First-principles data

- Li24TiNb7O32 (Cm): DFT (r2SCAN) shear modulus 59 GPa, Young's modulus 148 GPa
- Zn₂CdMgTe₄ (I4̄2m): G0W0@r²SCAN (with r²SCAN's spin-orbit coupling added) theoretical least direct gap by G0W0 with spin-orbit coupling 2.36 eV, theoretical excess of the least direct gap over the band gap by G0W0 with spin-orbit coupling 0.00 eV
- Li3Cu7P4 (R3m): DFT (r2SCAN) formation energy -0.31 eV/atom
- half-Heusler LiMgSb (F-43m), (331) surface: DFT (r2SCAN) surface energy 0.56 J/m2
- AsS (Pbcn), Co interstitial (Coᵢ): the study of a defect (r²SCAN+rVV10, against HSE06's band edges) defect's formation energy in mid-gap, under the growth that favours it 1.81 eV, interstitial's formation energy in mid-gap, from its element 0.56 eV
- In₂Zn₅S₈ (I4̄m2): DFT-LDA volume 20.4 Å³/atom
- Au₈Ta (I4/mmm): DFT (r2SCAN) theoretical band gap 0.00 eV
- Y₄C₅(201) (Pbam): DFT (r2SCAN) surface energy 1.04 J/m2
- Sr7YAl16Si16O64 (P-3): DFT (r2SCAN) (remark: the magnetic order is undecided) magnetic moment 0.01 μB/atom
- ZnZr₃O (Cmcm): DFT (r2SCAN) formation energy -1.33 eV/atom
- Ti₆C₃O₂(131) (C2/m): RPBE adsorption energy of CO by RPBE -2.36 eV
- In2GeSe (I-42d): hybrid DFT (HSE06) theoretical band gap 0.42 eV
- Cs4AuCl3 (P4/mmm): r²SCAN+rVV10 density 4.98 g/cm³, energy above competing phases 5 meV/atom, cohesive energy 3.19 eV/atom
- CuPaF6 (R-3), (2-1-16) surface: r²SCAN+rVV10 surface energy 0.31 J/m2
- TaTe₄ (P4/ncc): DFT (r2SCAN) volume 30.4 Å³/atom [measured: TaTe4 (P4cc): volume = 28.89 Å³/atom (diffraction)]
- Mg8Sn8Sb15N (C2): HSEsol formation energy -0.16 eV/atom
- Bi₄Au₃La₃(411) (I4̄3d): DFT (r2SCAN) (remark: may be polar) surface energy 0.88 J/m2
- Ca₂AsI(0001) (R3̄m): DFT (r2SCAN) ionization potential 4.96 eV
- Al₂Ca₄N (Cmmm), neutral vacancy on the N sublattice (V_{N}): DFT (r2SCAN) change of the net moment by a vacancy 0.00 μB
- La₂BaTe₃ (P3̄m1): r²SCAN+rVV10 volume 36.4 Å³/atom
- kappa-W₄Hf₉B(101̄0): RPBE adsorption energy of O by RPBE -3.10 eV, adsorption energy of C by RPBE 0.42 eV, adsorption energy of C less that of O by RPBE 3.52 eV
- Be₃Nb₂Si (Fmmm): DFT (r2SCAN) bulk modulus 177 GPa
- Ca3AuN (Pm-3m): DFT (r2SCAN) shear modulus 32 GPa, Young's modulus 82 GPa
- Y₃SiN₂ (P6₃/mmc): DFT (PBEsol) bulk modulus 128 GPa
- Cu₄Pd₃Mn (Im3̄m): DFT (r2SCAN) magnetic moment 0.58 μB/atom
- Ni₂SrP₄ (Fddd): DFT (r2SCAN) bulk modulus 110 GPa
- As₄S₅(001) (P2₁/m): r²SCAN+rVV10 surface energy 0.19 J/m2
- V4C3H (R-3m): DFT (r2SCAN) volume 8.6 Å³/atom
- Zn₃Co₂Hf₃(010) (Cmcm): the study of adsorption in HSE06 (starting from r²SCAN's structures) adsorption energy of O by HSE06 -2.236 eV
- rhombohedral Bi₂Te₃: DFT (r2SCAN) formation energy -0.27 eV/atom [measured: formation enthalpy = -78.24 kJ/mol, or -0.1622 eV/atom (298 K)]
- AgZn₂O₄B (P2₁/c): evGW0 theoretical band gap 3.81 eV
- Hg₄Se₃S (P4̄m2): r²SCAN+rVV10 density 7.91 g/cm³, energy above competing phases 32 meV/atom, cohesive energy 1.99 eV/atom, states at Fermi level 0.01 per eV per atom